First-principles data

With MACE-MPA-0 (machine-learned potential), we obtain for TaP (space group I41md) (-1.6% biaxial strain in the (001) plane) (remark: without LO-TO splitting) a top optical phonon of 345 cm⁻¹. Experimentally, unstrained TaP (non-centrosymmetric body-centred tetragonal (NbAs type), I41md) has a highest zone-centre phonon of 410.9 cm⁻¹ (single crystal, 300 K, polarized micro-Raman). Calculations on YZrCu2In2 (space group P-6m2) with DFT (PBEsol) yield an elastic constant C33 of 108.8 GPa, an elastic constant C44 of 55.56 GPa, a Poisson's ratio (Hill average) of 0.293, a longitudinal speed of sound in a polycrystal of 4.499 km/s, a transverse speed of sound in a polycrystal of 2.434 km/s and an elastic Debye temperature of 299.0 K. With SevenNet-0 (machine-learned potential), we obtain for Hf₃MoN (space group Pm3̄m) a shear modulus (Hill average) of 42.64 GPa, a Young's modulus (Hill average) of 118.7 GPa, an elastic constant C11 of 331.1 GPa, an elastic constant C12 of 107.4 GPa, an elastic constant C44 of 19.36 GPa and a Poisson's ratio (Hill average) of 0.391. Calculations on tetragonal Ni₃Ta with RPA@r²SCAN yield an energy of formation of -0.33 eV per atom.